Calculated properties

With DFT-r2SCAN, we obtain for Au4Ca3Sr (space group No. 156) a density ρ of 6.761 g cm⁻³, a nearest-neighbor distance averaged over all atoms of 2.930 Å, an a-axis lattice constant of 4.701 Å, a c lattice constant of 12.78 Å and an avg. NN distance at the Au site (3 neighbors) of 2.803 Å.
With DFT-r2SCAN, we obtain for Ga4SnTe7 (space group No. 7) a density ρ of 5.177 g cm⁻³, a nearest-neighbor distance averaged over all atoms of 2.647 Å, an a-axis lattice constant of 8.272 Å, a length of lattice vector b of 7.323 Å, a c lattice constant of 14.29 Å and a lattice angle β of the conventional cell of 106.9 °.
With DFT-r2SCAN, we obtain for NiRh2Zr (space group No. 47) a density ρ of 10.19 g cm⁻³, a nearest-neighbor distance averaged over all atoms of 2.715 Å, an a-axis lattice constant of 3.761 Å, a length of lattice vector b of 3.917 Å, a c lattice constant of 3.933 Å and an avg. NN distance at the Ni site (12 neighbors) of 2.737 Å.
With r²SCAN+D3(BJ), we obtain for TaW2S2Se4 (space group P3m1) a density ρ of 8.289 g cm⁻³, a nearest-neighbor distance averaged over all atoms of 2.508 Å, an a-axis lattice constant of 3.308 Å, a c lattice constant of 19.63 Å and an avg. NN distance at the W site (6 neighbors) of 2.531 Å.
With DFT-r2SCAN, we obtain for AlNiTi6 (space group No. 200) (ε_biax = -1% in the (001) plane) a density ρ of 4.984 g cm⁻³, a nearest-neighbor distance averaged over all atoms of 2.498 Å, a minimum distance from Al to its nearest neighbors of 2.794 Å, a maximum first-shell Al–neighbour separation r_max of 2.832 Å and an ε⊥ (normal to the (001) plane) of 0.885 %.
With r²SCAN+rVV10, we obtain for HfS3TeV (space group No. 156) a density ρ of 5.550 g cm⁻³, a nearest-neighbor distance averaged over all atoms of 2.511 Å, an a-axis lattice constant of 3.570 Å, a c lattice constant of 12.29 Å and an avg. NN distance at the V site (3 neighbors) of 2.352 Å.
Calculations on LuMgF5 (space group C2/c) with DFT-r2SCAN yield a density ρ of 5.135 g cm⁻³, a nearest-neighbor distance averaged over all atoms of 1.984 Å, an a-axis lattice constant of 8.818 Å, a length of lattice vector b of 6.449 Å, a c lattice constant of 7.350 Å and a lattice angle β of the conventional cell of 114.4 °.
With DFT-r2SCAN, we obtain for F6LiNaV (space group No. 149) a density ρ of 3.245 g cm⁻³, a nearest-neighbor distance averaged over all atoms of 1.919 Å, an a-axis lattice constant of 5.061 Å, a c lattice constant of 4.496 Å and an avg. NN distance at the V site (6 neighbors) of 1.857 Å.
Calculations on ytterbium(II) bromide (space group No. 164) with HSE06+D3 (remark: doubtful: two programs disagree under rVV10) yield a density ρ of 5.681 g cm⁻³.
With r²SCAN+D3(BJ), we obtain for MoNb2Se8Ti (space group No. 25) a density ρ of 6.142 g cm⁻³, a nearest-neighbor distance averaged over all atoms of 2.562 Å, an a-axis lattice constant of 3.411 Å, a length of lattice vector b of 12.78 Å, a c lattice constant of 5.964 Å and an avg. NN distance at the Ti site (6 neighbors) of 2.564 Å.
Calculations on CrCuPd2 (space group No. 69) with DFT-r2SCAN yield a density ρ of 9.719 g cm⁻³, a nearest-neighbor distance averaged over all atoms of 2.673 Å, an a-axis lattice constant of 5.565 Å, a length of lattice vector b of 5.577 Å, a c lattice constant of 7.230 Å and an avg. NN distance at the Cr site (12 neighbors) of 2.711 Å.
With DFT-r2SCAN, we obtain for MgSn4S5 (space group I4/m) a density ρ of 4.569 g cm⁻³, a nearest-neighbor distance averaged over all atoms of 2.622 Å, an a-axis lattice constant of 9.141 Å, a c lattice constant of 5.736 Å and an avg. NN distance at the S site (6 neighbors) of 2.894 Å.
Calculations on AuW3 (space group No. 223) with DFT-r2SCAN yield a density ρ of 19.38 g cm⁻³, a nearest-neighbor distance averaged over all atoms of 2.596 Å, an a-axis lattice constant of 5.043 Å and an avg. NN distance at the W site (14 neighbors) of 2.930 Å.
As measured, LaMnO3 (distorted perovskite, pseudocubic) has a density of 6.89 g/cm³ (calculated from crystal structure). Calculations on LaMnO3 (space group P4/mbm) with DFT-r2SCAN yield a density ρ of 6.732 g cm⁻³, a nearest-neighbor distance averaged over all atoms of 2.086 Å, an a-axis lattice constant of 5.497 Å, a c lattice constant of 3.948 Å and an avg. NN distance at the Mn site (6 neighbors) of 1.976 Å.
With DFT-PBEsol, we obtain for Au2BaO3SeSn (space group No. 1) a density ρ of 7.748 g cm⁻³, a nearest-neighbor distance averaged over all atoms of 2.135 Å, an a-axis lattice constant of 4.453 Å, a length of lattice vector b of 6.111 Å, a c lattice constant of 6.815 Å and an avg. NN distance at the O site (2 neighbors) of 2.019 Å.
With DFT-r2SCAN, we obtain for HfPdAu6 (space group C2/m) (C2/m order with 83% unlike pairs) a density ρ of 17.44 g cm⁻³, a nearest-neighbor distance averaged over all atoms of 2.852 Å, an a-axis lattice constant of 8.872 Å, a length of lattice vector b of 12.68 Å, a c lattice constant of 8.482 Å and a lattice angle β of the conventional cell of 118.6 °.
Experiment gives NbSe2 (P-3m1) a = 3.53, c = 6.29 Å (CdI2 type, listed with 1050 C). Experiment gives NbSe2 (P63/mmc) a density of 6.28 g/cm³. With r²SCAN+D3(BJ), we obtain for 1T-niobium diselenide a density ρ of 6.351 g cm⁻³, a nearest-neighbor distance averaged over all atoms of 2.598 Å, an a-axis lattice constant of 3.482 Å, a c lattice constant of 6.247 Å and a shortest Nb–X distance (X any atom) of 2.598 Å.
When SeO2 (selenolite, P42/mbc) is measured, the density is 4.16 g/cm³ (calculated from X-ray cell). Calculations on selenium(IV) oxide (space group No. 225) with rev-vdW-DF2 yield a density ρ of 5.639 g cm⁻³, a nearest-neighbor distance averaged over all atoms of 2.198 Å, an a-axis lattice constant of 5.075 Å and a shortest Se–X distance (X any atom) of 2.198 Å.
Calculations on AlB8In3 (space group No. 191) with DFT-r2SCAN yield a density ρ of 5.516 g cm⁻³, a nearest-neighbor distance averaged over all atoms of 2.100 Å, an a-axis lattice constant of 3.068 Å, a c lattice constant of 16.91 Å and an avg. NN distance at the In site (12 neighbors) of 2.916 Å.
Calculations on Mg4Zn3O7 (space group R-3m) (R-3m order with 43% unlike pairs) with DFT-r2SCAN yield a density ρ of 5.078 g cm⁻³, a nearest-neighbor distance averaged over all atoms of 2.105 Å, an a-axis lattice constant of 2.995 Å and a c lattice constant of 51.18 Å.
With DFT-r2SCAN, we obtain for AuBa4Ni (space group No. 12) a density ρ of 4.726 g cm⁻³, a nearest-neighbor distance averaged over all atoms of 3.119 Å, an a-axis lattice constant of 17.12 Å, a length of lattice vector b of 4.603 Å, a c lattice constant of 8.068 Å and a lattice angle β of the conventional cell of 117.1 °.
As measured, H2NiO2 (β, P-3m1) has a density of 3.948 g/cm³. Calculations on H2NiO2 (space group C2/m) with rev-vdW-DF2 yield a density ρ of 4.035 g cm⁻³, a nearest-neighbor distance averaged over all atoms of 1.198 Å, an a-axis lattice constant of 5.486 Å, a length of lattice vector b of 3.135 Å, a c lattice constant of 4.436 Å and a lattice angle β of the conventional cell of 90.03 °.
Calculations on zirconium digermanide (space group No. 180) with DFT-r2SCAN yield a density ρ of 7.240 g cm⁻³, a nearest-neighbor distance averaged over all atoms of 2.782 Å, an a-axis lattice constant of 5.152 Å, a c lattice constant of 7.080 Å and an avg. NN distance at the Zr site (10 neighbors) of 2.903 Å.
Calculations on Ge13Sn3 (space group No. 160) with DFT-r2SCAN yield a density ρ of 5.380 g cm⁻³, a nearest-neighbor distance averaged over all atoms of 2.504 Å, an a-axis lattice constant of 4.139 Å, a c lattice constant of 81.15 Å and an avg. NN distance at the Sn site (4 neighbors) of 2.597 Å.
Experiment gives AgGaS2 (I-42d) a density of 4.58 g/cm³. With DFT-r2SCAN, we obtain for silver thiogallate (space group No. 166) a density ρ of 4.920 g cm⁻³, a nearest-neighbor distance averaged over all atoms of 2.378 Å, an a-axis lattice constant of 3.586 Å, a c lattice constant of 21.97 Å and an avg. NN distance at the S site (4 neighbors) of 2.425 Å.
When Ta (Pm-3n) is measured, a = 5.295 Å (A15 (beta-W type), 293 K, powder X-ray diffraction). When Ta (Im-3m) is measured, the density is 16.6 g/cm³ (bulk). Calculations on A15 tantalum metal with DFT-PBEsol yield a density ρ of 16.63 g cm⁻³, a nearest-neighbor distance averaged over all atoms of 2.702 Å, an a-axis lattice constant of 5.248 Å and a mean distance between the Ta site and its first-shell neighbors of 3.024 Å.
Measurements on GaF3 (R-3c) find a density of 4.47 g/cm³ (rhombohedral) and a = 5, c = 12.97 Å (VF3 type). With DFT-PBEsol, we obtain for rhombohedral gallium trifluoride a density ρ of 4.462 g cm⁻³, a nearest-neighbor distance averaged over all atoms of 1.900 Å, an a-axis lattice constant of 4.987 Å, a c lattice constant of 13.13 Å and an avg. NN distance at the Ga site (6 neighbors) of 1.900 Å.
Experimentally, TiO2 (rutile, P42/mnm) has a density of 4.17 g/cm³ (given as specific gravity). With DFT-PBEsol, we obtain for titania (space group No. 227) a density ρ of 1.826 g cm⁻³, a nearest-neighbor distance averaged over all atoms of 1.807 Å, an a-axis lattice constant of 8.344 Å and an avg. NN distance at the Ti site (4 neighbors) of 1.807 Å.
With DFT-r2SCAN, we obtain for Cs3Cu2I (space group No. 123) a density ρ of 4.141 g cm⁻³, a nearest-neighbor distance averaged over all atoms of 3.377 Å, an a-axis lattice constant of 4.587 Å, a c lattice constant of 12.44 Å and an avg. NN distance at the Cu site (14 neighbors) of 4.038 Å.
Calculations on Co2Mn2Ni5 (space group No. 12) with DFT-PBEsol yield a density ρ of 8.991 g cm⁻³, a nearest-neighbor distance averaged over all atoms of 2.435 Å, an a-axis lattice constant of 10.63 Å, a length of lattice vector b of 3.408 Å, a c lattice constant of 5.600 Å and a lattice angle β of the conventional cell of 108.3 °.
Calculations on Al5Fe4Ga (space group No. 123) (↑↓↑↓ spin stacking of (110) planes) with DFT-PBEsol yield a density ρ of 5.806 g cm⁻³ and a nearest-neighbor distance averaged over all atoms of 2.470 Å.
With DFT-r2SCAN, we obtain for AgCu2Sn6 (space group No. 12) a density ρ of 7.683 g cm⁻³, a nearest-neighbor distance averaged over all atoms of 2.760 Å, an a-axis lattice constant of 12.90 Å, a length of lattice vector b of 4.229 Å, a c lattice constant of 9.271 Å and a lattice angle β of the conventional cell of 126.0 °.